## MgₓCu₁₋ₓWO₄ (x = 0.125) (space group P2/c, monoclinic), statistically disordered mixed crystal
r2SCAN results
remark: The cell didn't keep the structure that is given, since it was strained by 7%, so its values are those of a distorted form
mean atomic volume: 11.1 Å³/atom

## FeₓSc₁₋ₓF₃ (x = 0.5) (space group R-3c, rhombohedral), statistically disordered mixed crystal
r2SCAN+U results
mean atomic volume: 14.1 Å³/atom

## ZrₓCe₁₋ₓO₂ (x = 0.743) (space group Fm-3m, cubic), statistically disordered mixed crystal
r2SCAN results
mean atomic volume: 11.8 Å³/atom

## h-WO₃ (space group P6/mmm, hexagonal)
r2SCAN results
mean atomic volume: 14.9 Å³/atom
lab value: volume = 14.99 Å³/atom (diffraction)

## wurtzstannite Cu₂ZnSnS₄
r2SCAN results
mean atomic volume: 19.8 Å³/atom
lab value: Cu2ZnSnS4 (I-4): volume = 20.02 Å³/atom (293 K, diffraction)

## MgₓCu₁₋ₓWO₄ (x = 0.75) (space group P2/c, monoclinic), statistically disordered mixed crystal
r2SCAN results
mean atomic volume: 10.9 Å³/atom

## Sr2Cu3O5 (space group Immm)
r2SCAN results
mean atomic volume: 12.4 Å³/atom

## Np₃O₈F₂ (space group P-1, triclinic)
r2SCAN+rVV10 results
mean atomic volume: 16.1 Å³/atom

## AgIn₂AsTe₂ (space group I-4m2, tetragonal)
r2SCAN+rVV10 results
mean atomic volume: 31.6 Å³/atom

## (MgₓPd₁₋ₓ)₂Si (x = 0.619) (space group Fm-3m, cubic), statistically disordered mixed crystal
r2SCAN results
remark: The cell didn't keep the structure that is given, since its atoms moved up to 1.2 Å from their sites, so its values are those of a distorted form
mean atomic volume: 18.6 Å³/atom

## Ti(CO3)2 (space group P21/c)
r2SCAN results
mean atomic volume: 11.6 Å³/atom

## HgₓPb₁₋ₓTe (x = 0.758) (space group F-43m, cubic), statistically disordered mixed crystal
r2SCAN+rVV10 results
remark: The cell didn't keep the structure that is given, since its atoms moved up to 2.1 Å from their sites, the atoms of one kind of site moved 0.51 Å together and it was strained by 8%, so its values are those of a distorted form; The semilocal gap was 0.20 eV narrower at other k-points than at the end members' valleys, so the gap is too wide by about that
mean atomic volume: 34.6 Å³/atom